Computed values

formula & symmetry & system & method & remark & result & observed \\
\hline
Cd2Hg2ZnSe5 & R3m & +2.4% biaxial strain in the (10-10) plane, other dimensions held & r2SCAN & - & strain energy 11.41 meV/atom; direction-averaged in-plane stress σip (positive for tension) 2.593 GPa & - \\
Ba2LuSbO6 & Fm-3m & - & PBEsol & - & V/N 14.5 A^3/atom & - \\
Ir3Cu & Pmmm & - & HSE03 & - & near-Fermi-level density of states (DOS, window half-width ≈ 0.2 eV) 0.710 states/eV per atom; mean Fermi velocity ⟨vF⟩ 4.873 10⁵ m/s & - \\
CrMo3Ru2 & R-3m & -1.2% biaxial strain in the (11-20) plane & r2SCAN+SOC & - & near-Fermi-level density of states (DOS, window half-width ≈ 0.2 eV) 0.625 states/eV per atom; strain energy 6.220 meV/atom; direction-averaged in-plane stress σip (positive for tension) -5.705 GPa & - \\
Cd3ZnSTe3 & R3m & - & PET-OMAD-S (machine-learned potential) & - & incompressibility 45 GPa & - \\
W2N (ditungsten nitride) & P63/mmc & +1.5% biaxial strain in the (10-10) plane & HSE06 & - & V/N 12.2 A^3/atom & - \\
AgZn3InSe5 & P1 & - & MACE-MPA-0 (machine-learned potential) & without LO-TO splitting & ω_max(Γ) 220 cm⁻¹ & - \\
orthorhombic BaSi2 & Pnma & +1.6% biaxial strain in the (010) plane & r2SCAN & without LO-TO splitting & ω_max(Γ) 502 cm⁻¹ & BaSi2 (orthorhombic, Pnma): highest zone-centre phonon = 486 cm⁻¹ (film, Raman microscopy) \\
InPO2S2 & P1 & - & PBEsol & - & incompressibility 19 GPa & - \\
K2AgIrCl6 & P-3m1 & - & PBEsol & - & static k value 8.5 & - \\
TlCu2InCl6 & R-3 & at 4 GPa & r2SCAN & - & V/N 23.6 A^3/atom & - \\
CaAuSb & P63mc & -2.4% uniaxial strain along [1-100] & HSE06 & - & near-Fermi-level density of states (DOS, window half-width ≈ 0.2 eV) 0.029 states/eV per atom; strain energy 4.776 meV/atom; uniaxial stress σ (positive in tension) -2.501 GPa & - \\
Sc2FeCuCo4C2 & I4/mmm & at 2 GPa & r2SCAN & - & relative volume variation -0.908 % & - \\
Y2ScMg & P4mm & - & PBEsol & - & Debye temperature (elastic) 245.9 K & - \\
LaPdNi4 & Cmmm & - & optB88-vdW & - & near-Fermi-level density of states (DOS, window half-width ≈ 0.2 eV) 1.125 states/eV per atom; spin polarisation near the Fermi level -30.43 %; largest on-site spin moment 0.297 μ_B & - \\
Hg2C2P3N & P21 & - & HSE06 & - & direction-averaged hole mass mh (harmonic mean) 0.426 mₑ & - \\
La3Tl3SeS2Te3 & Cm & - & PBEsol & - & average ε∞ 8.891; polarization-averaged long-wavelength refractive index 2.982 & - \\
Ca2AlO4 & I4/mmm & - & HSE06 & - & near-Fermi-level density of states (DOS, window half-width ≈ 0.2 eV) 0.669 states/eV per atom & - \\
BiSeBr (bismuth selenide bromide) & P21/m & +2.25% shear strain between [010] and [100] & HSE06+D3 & without LO-TO splitting & ω_max(Γ) 186 cm⁻¹ & BiSeBr (Pnma): highest zone-centre phonon = 180 cm⁻¹ (film, Raman) \\
Cd5Se3Te2 & Imm2 & - & PBEsol & - & V/N 30.4 A^3/atom & - \\
TiNbCN & P-3m1 & on the lattice of TiMoCN & HSE06 & - & calculated energy gap 0.00 eV & - \\
KLiZnTe2 & P3m1 & - & vdW-DF3-opt2 & - & V/N 28.8 A^3/atom & - \\
Ba2SSe & R-3m & - & r2SCAN & - & Hill-averaged shear modulus GH 24.31 GPa; VRH-averaged elastic modulus E 60.78 GPa; C11 70.94 GPa; C12 21.82 GPa; C13 28.76 GPa & - \\
CoSnPb & Ima2 & - & PET-OMat-S (machine-learned potential) & - & formation enthalpy 0.15 eV atom⁻¹ & - \\
Ta4Nb4NiPd3 & I4mm & at 1.5 GPa & HSE06 & - & near-Fermi-level density of states (DOS, window half-width ≈ 0.4 eV) 0.616 states/eV per atom & - \\
Bi4Se3 & R-3m & - & r2SCAN+D3(BJ) & without LO-TO splitting & ω_max(Γ) 170 cm⁻¹ & - \\
Hf3C2N & P-3m1 & - & OFR2 & - & near-Fermi-level density of states (DOS, window half-width ≈ 0.2 eV) 0.157 states/eV per atom & - \\
AgInC4N4 & P-43m & - & PBEsol & - & ν (Hill average) 0.466; longitudinal sound speed in the polycrystalline material 4.084 km/s; polycrystalline transverse sound velocity 1.033 km/s; Debye temperature (elastic) 119.4 K & - \\
gamma-CsPbI3 & Pnma & -2.4% uniaxial strain along [100], other dimensions held & HSE06 & - & calculated minimum direct energy gap 3.274 eV & - \\
VNb2CN2 & Amm2 & - & optB88-vdW & doubtful: it includes the strain energy of another functional's geometry & formation enthalpy -0.93 eV atom⁻¹ & - \\
KSr2O6I & R-3 & +1.5% biaxial strain in the (11-20) plane & r2SCAN+D3(BJ) & - & polarization-averaged long-wavelength refractive index 1.752 & - \\
MgCdHg2Te4 & Pm & - & r2SCAN & - & V/N 35.0 A^3/atom & - \\